When L12 Cu3Pd (+2% biaxial strain in the (111) plane) is calculated with PBEsol, the atomic volume is 12.5 Å³/atom. Experiment gives unstrained Cu3Pd (Pm-3m) a volume of 12.56 Å³/atom (diffraction). When WTi3O8 (tungsten titanium oxide) in C2/m (-1% biaxial strain in the (001) plane) is calculated with PET-OMat-S (machine-learned potential), the atomic volume is 11.0 Å³/atom. When hexagonal diamond Sn in P63/mmc (-1% biaxial strain in the (11-20) plane) is calculated with PBE, the atomic volume is 36.3 Å³/atom. Experimentally, unstrained Sn (I41/amd) has a volume of 27.05 Å³/atom (diffraction). We ran GFN1-xTB (tight binding) on SnSi3 (tin silicide) in P3m1 (at 1 GPa) and found that its atomic volume is 23.8 Å³/atom. We ran PET-MAD-S 1.6 (machine-learned potential) on Al2In3PSb4 in R3m and found that its atomic volume is 30.7 Å³/atom. We ran MACE-MPA-0 (machine-learned potential) on Sr2HfZrO6 (strontium hafnium zirconium oxide) in Pmm2 and found that its atomic volume is 14.6 Å³/atom. When MgZn3O4 (magnesium zinc oxide) in Pmn21 is calculated with rigid-ion Morse (force field), the atomic volume is 11.7 Å³/atom. We ran PBEsol on TiNbRu4Al2 in P4/mmm (-2% biaxial strain in the (001) plane) and found that its atomic volume is 13.7 Å³/atom. When SnGe in F-43m is calculated with revPBE, the atomic volume is 31.3 Å³/atom. We ran rev-vdW-DF2 on Ge2As2Te5 in P-3m1 and found that its atomic volume is 27.6 Å³/atom. We ran r2SCAN+D3(BJ)-ATM on TiSi3O8 in P-4m2 (P-4m2 order) and found that its atomic volume is 18.5 Å³/atom. When spinel Cr2CdS4 (+1.5% biaxial strain in the (001) plane) is calculated with PBE, the atomic volume is 19.8 Å³/atom. Measurements on unstrained Cr2CdS4 (Fd-3m) find a volume of 19.05 Å³/atom (diffraction).